| Formula | Space group | System | Functional | Cell volume per atom [Å³ per atom] | experiment |
|---|---|---|---|---|---|
| MoS$_8$TaW$_2$ | #187 | - | GFN1-xTB (tight binding) | 17.1 | - |
| ordered Si$_{0.5}$Ge$_{0.5}$ | #44 | - | r2SCAN | 21.3 | - |
| InGaSb2 | P3m1 | - | PET-OMAD-S (machine-learned potential) | 31.5 | - |
| Ge$_9$Si$_5$ | #160 | (0001)-plane biaxial strain: -0.8% | PBEsol | 21.4 | - |
| NiSi2 | Fm-3m | -1.6% biaxial strain in the (110) plane | PBEsol | 12.9 | unstrained NiSi2 (Fm-3m): volume 13.17 Å³/atom (diffraction) |
| alpha-Al | - | - | r2SCAN | 15.9 | volume 16.60 Å³/atom (diffraction) |
| AlPS$_2$Te$_2$ | #5 | (001)-plane biaxial strain: +1.5% | PBE+D3(BJ) | 28.8 | - |
| FeW | #65 | uniaxial strain ∥ [001]: -2% | PBEsol | 13.2 | - |
| Cs$_2$F$_{12}$Zn$_3$Zr | #166 | (0001)-plane biaxial strain: +3.6% | PBE | 18.7 | - |
| IrRhAl2 | P4/mmm | - | r2SCAN | 13.4 | - |
| PtTe2 | P-3m1 | - | r2SCAN+rVV10 | 25.1 | volume 24.43 Å³/atom (diffraction) |
| In2GaScAs4 | P3m1 | - | MACE-MPA-0+D3(BJ) (machine-learned potential) | 27.3 | - |
| ordered Ga$_{0.5}$Sc$_{0.25}$Al$_{0.25}$N | #160 | - | PET-OMat-S (machine-learned potential) | 9.9 | - |
| Ba$_2$Br$_2$CsP | #187 | - | LAK | 40.8 | - |
| Al$_2$P$_7$Sc$_5$ | #12 | - | PBEsol | 17.6 | - |
| ordered Ga$_{0.5}$Al$_{0.5}$P | #31 | (001)-plane biaxial strain: +1.5% | PBEsol | 20.6 | - |
| ordered Cd$_{0.8}$Hg$_{0.2}$S | #156 | P3m1 site ordering, fraction of unlike pairs = 20% | Stillinger-Weber (force field) | 24.9 | - |
| GeIn$_2$O$_7$Si | #8 | (001)-plane biaxial strain: +3% | MACE-MPA-0 (machine-learned potential) | 13.3 | - |
| SnSi5C6 | Cm | -2.4% biaxial strain in the (001) plane | r2SCAN | 10.8 | - |
| B$_6$Sr | #221 | uniaxial strain ∥ [110]: -2.4% | PBEsol | 10.3 | - |
| Al$_6$AsSb$_5$ | #8 | - | MACE-MPA-0 (machine-learned potential) | 28.7 | - |
| Ru$_5$Si$_3$ | #55 | - | PET-OMat-S (machine-learned potential) | 13.1 | - |
| LaO$_4$Ta | #15 | - | PET-OMat-S (machine-learned potential) | 14.1 | LaO4Ta (Cmc21): volume 13.70 Å³/atom (diffraction) |
| C40 TaSi2 | P6422 | +1.5% uniaxial strain along [1-100] | r2SCAN | 14.6 | unstrained TaSi2 (P6422): volume 14.47 Å³/atom (diffraction) |
| AgAu$_3$Cd$_3$Co | #99 | - | PBE | 18.2 | - |
| MgTe | #181 | - | MACE-MPA-0 (machine-learned potential) | 30.2 | MgTe (P63mc): volume 33.00 Å³/atom (diffraction) |
| ordered Hf$_{0.5}$Zr$_{0.5}$TaSi$_2$ | #25 | - | r2SCAN | 16.9 | - |
| AuCl$_6$Cs$_2$P | #123 | - | PET-OMAD-S (machine-learned potential) | 26.5 | - |
| ordered Zr$_{0.5}$Ti$_{0.5}$Nb$_2$N$_3$ | #5 | - | r2SCAN | 10.8 | - |
| ordered W$_{0.75}$Mo$_{0.25}$Si$_2$ | #10 | (010)-plane biaxial strain: +3% | PET-MAD-S 1.6 (machine-learned potential) | 14.0 | - |
| 3C-CGe | - | (001)-plane biaxial strain: +1% | GFN1-xTB (tight binding) | 12.6 | - |
| Ti3TaNb4Ru8 | P4mm | at 8 GPa | PBE | 14.9 | - |